| compound | space group | case | functional | remark | result | experiment |
|---|---|---|---|---|---|---|
| La₆N₄SO | C2/m | - | r2SCAN | - | electronic density of states near the Fermi level (within about 0.4 eV) 0.255 states/eV per atom | - |
| CoAu₂CuSn₂ | Immm | - | TASK | not the ground state | calculated electronic band gap 0.00 eV | - |
| AuCuZnAl | P4mm | - | HSE06 | doubtful: it includes the strain energy of another functional's geometry | ΔHf -0.23 eV/atom | - |
| Au₂CdGeTe₄ | I4̄2m | in the unit cell of Au₂CdSiTe₄ | HSE06 | - | electronic density of states near the Fermi level (within about 0.2 eV) 0.014 states/eV per atom | - |
| W₂Ru₃Ag₃ | Amm2 | - | r2SCAN | - | electron-phonon resistivity at 300 K 73.4 μΩ cm | - |
| ZrHf2SSe5 | P3m1 | at 0.5 GPa | r²SCAN+rVV10 | without LO-TO splitting | highest phonon wavenumber at q = 0 (without LO–TO splitting) 321 cm⁻¹ | - |
| MgVO₃ | Cmcm | uniaxial strain ∥ [001]: -3% | PET-OMat-S+D3(BJ) (machine-learned potential) | - | lowest optical phonon frequency at Γ (imaginary shown as negative) 80.29 cm⁻¹ | - |
| SrSWO6 | P3 | - | HSE06 | - | electron effective mass m* 1.36 m0 | - |
| cubic double perovskite strontium aluminum tantalate | - | uniaxial strain ∥ [001]: +2.4% | PET-OMat-S (machine-learned potential) | - | lowest optical phonon frequency at Γ (imaginary shown as negative) -49.87 cm⁻¹ | - |
| CsRbAgSb | Ama2 | - | PBEsol | without LO-TO splitting | highest phonon wavenumber at q = 0 (without LO–TO splitting) 193 cm⁻¹ | - |
| Rb₂SnH₆ | Fm3̄m | - | PET-OMat-S (machine-learned potential) | without LO-TO splitting | highest phonon wavenumber at q = 0 (without LO–TO splitting) 1511 cm⁻¹ | - |
| Be₂Mg₂OTe₃ | P4̄m2 | - | LDA | - | hole effective mass (harmonic mean over directions) 0.437 m0 | - |
| Ca2AgGa | P4/mmm | - | LDA | - | ΔHf -0.40 eV/atom | - |
| GeTa₃C₃Sn | Amm2 | - | r2SCAN | without LO-TO splitting | highest phonon wavenumber at q = 0 (without LO–TO splitting) 643 cm⁻¹ | - |
| AgGaSTe | Cc | - | r²SCAN+D3(BJ)+SOC | - | volume 25.3 Å3/atom | - |
| In2GaAsSb2 | P-4m2 | - | LDA | - | volume 29.7 Å3/atom | - |
| rock-salt scandium monosulphide | - | - | PBEsol | - | electronic density of states near the Fermi level (within about 0.2 eV) 0.506 states/eV per atom; average electron speed at the Fermi level 7.541 10⁵ m/s | - |
| LiRh₂Ge | Fm3̄m | - | r2SCAN | - | λep 0.124; electronic mean free path ℓ at 300 K 32.00 nm | - |
| ScInS₃ | R3c | - | revPBE0 | - | calculated direct band gap 3.432 eV | - |
| Sc6Bi2SbS3 | C2/m | - | rMS-RPBEl | - | electronic density of states near the Fermi level (within about 0.4 eV) 0.479 states/eV per atom | - |
| Cs₄Sn₃PbSb₄ | P3m1 | - | r2SCAN | - | ΔHf -0.44 eV/atom | - |
| WNi₃ | I4/mmm | at a pressure of 5 GPa | MACE-MPA-0 (machine-learned potential) | - | lowest optical phonon frequency at Γ (imaginary shown as negative) 147.5 cm⁻¹ | - |
| MgHg₆Te₇ | R3m | - | BEEF-vdW | - | ΔHf -0.16 eV/atom | - |
| Si | P21/m | at 2 GPa | r²SCAN0 | - | calculated electronic band gap 1.56 eV | Si (phase not stated) at ambient pressure: band gap = 1.12 eV (near room temperature) |
| Sc₂ZnAl₃ | Pmm2 | - | HSE12s | - | calculated electronic band gap 0.00 eV | - |
| yttrium hypocarbide | P6₃/mmc | - | MACE-MPA-0 (machine-learned potential) | - | volume 23.2 Å3/atom | Y2C (R-3m): volume = 22.71 Å³/atom (diffraction) |
| AgCu₂SbTe₄ | I4̄2m | +0.75% equibiaxial strain in (110) | vdW-DF-cx | - | electronic density of states near the Fermi level (within about 0.2 eV) 0.255 states/eV per atom | - |
| SrMgHfPt₂ | I4̄m2 | - | optB86b-vdW | - | volume 22.3 Å3/atom | - |
| L12 Ag₃In | - | uniaxial strain ∥ [111]: -0.5% | BEEF-vdW | doubtful: the k-mesh, or the interpolation on it, may be too coarse | lowest optical phonon frequency at Γ (imaginary shown as negative) 82.96 cm⁻¹ | - |
| Ba2RhVO6 | Fm-3m | - | r2SCAN | - | calculated density 7.010 g/cc; mean NN distance 2.098 Å; lattice parameter a 7.921 Å; mean V-site bond distance (CN = 6) 1.903 Å | - |
| Si₃C₂ | Cm | +0.8% equibiaxial strain in (001) | GFN1-xTB (tight binding) | - | volume 13.1 Å3/atom | - |
| WRh | Pmma | -1.2% equibiaxial strain in (010) | r2SCAN | - | electronic density of states near the Fermi level (within about 0.2 eV) 0.683 states/eV per atom; average electron speed at the Fermi level 5.467 10⁵ m/s; mean in-plane stress σ∥ (positive = tensile) -8.324 GPa | - |